Computed values

Task: estimate the DFT (PBEsol) result for MAX-phase Ta2GaC.
Answer: density of states within about 0.2 eV of the Fermi energy 0.390 states/eV per atom

Task: estimate the GFN1-xTB (tight binding) result for SnSi7C4Ge4 [P3m1] (at 10 GPa) (remark: doubtful: the cells may differ in a second way, such as a distortion that only some of them made, so their differences needn't come from the stated change).
Answer: density of states within about 0.4 eV of the Fermi energy 0.265 states/eV per atom

Q: What does PBE+D3(BJ) give for In3GaSe2S2 [P3m1] (-1.5% equibiaxial strain in (0001))?
A: The strain perpendicular to the (0001) plane is 0.916 %.

Q: What does DFT-LDA give for SrCaHf2O6 [P4/mmm]?
A: The formation energy per atom is -3.66 eV atom⁻¹.

Q: What does DFT (PBEsol) give for Ti2Sn3O10 [Cmmm] (remark: doubtful: it includes the strain energy of another functional's geometry)?
A: The ΔE vs. Cmm2 order is -4.138 meV per atom.

Q: What does r2SCAN meta-GGA give for WRuIr2O8 [Cmmm] (-2% equibiaxial strain in (100))?
A: The density of states within about 0.4 eV of the Fermi energy is 0.332 states/eV per atom, the strain energy per atom is 19.15 meV per atom and the mean in-plane stress σ∥ (positive = tensile) is -14.25 GPa.

Task: estimate the DFT (PBE) result for Cd2AsH [P4/mmm].
Answer: density of states within about 0.2 eV of the Fermi energy 0.234 states/eV per atom, mean magnitude of the group velocity on the Fermi surface 7.757 10⁵ m/s, G_VRH 11.70 GPa, Hill Young's modulus EH 32.95 GPa, elastic constant C11 73.37 GPa and elastic constant C12 69.27 GPa

Task: estimate the r²SCAN+rVV10 result for B2 IrAl [Pm-3m].
Answer: average volume per atom 13.3 Å³/atom

Task: estimate the MACE-MPA-0 (machine-learned potential) result for Sr2HfRuO6 [I4/m].
Answer: formation energy per atom -2.73 eV atom⁻¹

Task: estimate the DFT-LDA result for HfTiO4 [P21] (+1% uniaxial strain along [100]) (remark: doubtful).
Answer: effective mass of electrons 4.27 m₀

Task: estimate the PET-OMat-S (machine-learned potential) result for Cu3Ni3In2Sb2 [Pmm2].
Answer: bulk modulus K 101 GPa

Q: What does PET-MAD-S 1.6 (machine-learned potential) give for cubic Co3O4 (uniaxial strain ε = +1.5% along [001])?
A: The strain energy per atom is 0.665 meV per atom and the uniaxial normal stress (compression negative) is 1.602 GPa.

Q: What does DFT (PBE) give for Sr4PdO6 [R-3c]?
A: The εs is 17.1.

Q: What does DFT-LDA give for GdNi2 [Fd-3m]?
A: The density of states within about 0.2 eV of the Fermi energy is 0.508 states/eV per atom and the largest on-site spin moment is 6.894 μ_B.

Q: What does DFT (PBEsol) give for Hf2ZrMoC4 [C2/m]?
A: The density of states within about 0.2 eV of the Fermi energy is 0.356 states/eV per atom.

Task: estimate the DFT (PBEsol) result for VN [P63mc].
Answer: average volume per atom 10.4 Å³/atom
Experiment gives VN (Fm-3m) a volume of 8.82 Å³/atom (293 K, diffraction).

Task: estimate the r²SCAN+rVV10 result for CuBiN2 [I-42d].
Answer: theoretical E_gap 0.00 eV

Task: estimate the TPSS result for Fe [Im-3m] (relaxed from bcc).
Answer: density of states within about 0.2 eV of the Fermi energy 0.843 states/eV per atom, mean magnitude of the group velocity on the Fermi surface 4.416 10⁵ m/s, spin polarization near the Fermi level 47.91 % and largest on-site spin moment 2.239 μ_B
Experiment gives it an ordered moment of 2.2 μB (bcc, for Fe, 0 K, neutron diffraction).

Q: What does DFT (PBE) give for KBiZr2O6 [P4/mmm]?
A: The theoretical minimum vertical band gap is 2.637 eV.

Task: estimate the r2SCAN meta-GGA result for Pb3Se2Te [P-3m1] (+1.5% equibiaxial strain in (0001)).
Answer: average volume per atom 31.4 Å³/atom

Q: What does DFT-LDA give for MoNbS4 [P-6m2]?
A: The average volume per atom is 17.5 Å³/atom.

Task: estimate the DFT (PBEsol) result for HfZrGe2O8 [P-4m2].
Answer: bulk modulus K 184 GPa

Q: What does r2SCAN meta-GGA give for HfTi7Si8 [Cm]?
A: The density of states within about 0.4 eV of the Fermi energy is 0.362 states/eV per atom.

Task: estimate the vdW-DF-cx result for PbRuS4 [Cmmm].
Answer: density of states within about 0.4 eV of the Fermi energy 0.998 states/eV per atom and largest on-site spin moment 0.001 μ_B

Q: What does PET-OMat-S+D3(BJ) (machine-learned potential) give for CdHgI4 [P-4m2]?
A: The G_VRH is 5.84 GPa, the Hill Young's modulus EH is 15.37 GPa, the elastic constant C11 is 30.64 GPa, the elastic constant C12 is 5.02 GPa, the elastic constant C13 is 10.74 GPa and the elastic constant C33 is 14.96 GPa.

Task: estimate the DFT (PBEsol) result for YScGaN3 [P3m1] (remark: without LO-TO splitting).
Answer: top zone-centre optical mode 612 1/cm

Q: What does DFT (PBE) give for In2GeSiO7 [Cm]?
A: The a is 6.719 angstrom, the b-axis length is 8.858 angstrom, the cell length c is 4.888 angstrom, the crystal density is 5.174 g/cm^3, the ⟨dNN⟩ is 1.774 angstrom and the β angle of the conventional unit cell is 102.6 deg.

Q: What does DFT (PBEsol) give for TiAl [P4/nmm] (uniaxial strain ε = +1% along [110])?
A: The density of states within about 0.2 eV of the Fermi energy is 0.937 states/eV per atom and the uniaxial normal stress (compression negative) is 0.871 GPa.

Q: What does rVV10 give for SbBN2 [P-6m2]?
A: The crystal density is 5.322 g/cm^3, the ⟨dNN⟩ is 1.953 angstrom, the a is 3.382 angstrom, the cell length c is 5.059 angstrom and the mean Sb-site bond distance (CN = 3) is 1.953 angstrom.

Task: estimate the PBE+D3(BJ) result for 1T-TaSe2 (lattice parameters set to HfSe2 values).
Answer: density of states within about 0.2 eV of the Fermi energy 0.742 states/eV per atom, mean magnitude of the group velocity on the Fermi surface 3.874 10⁵ m/s, G_VRH 23.21 GPa, Hill Young's modulus EH 51.31 GPa, elastic constant C11 83.38 GPa and elastic constant C12 8.21 GPa

Q: What does r2SCAN meta-GGA give for Ga6SbBi5 [Cm] (remark: doubtful)?
A: The density of states within about 0.4 eV of the Fermi energy is 0.057 states/eV per atom.

Q: What does PET-MAD-S 1.6 (machine-learned potential) give for WC-type TaC (remark: without LO-TO splitting)?
A: The top zone-centre optical mode is 431 1/cm.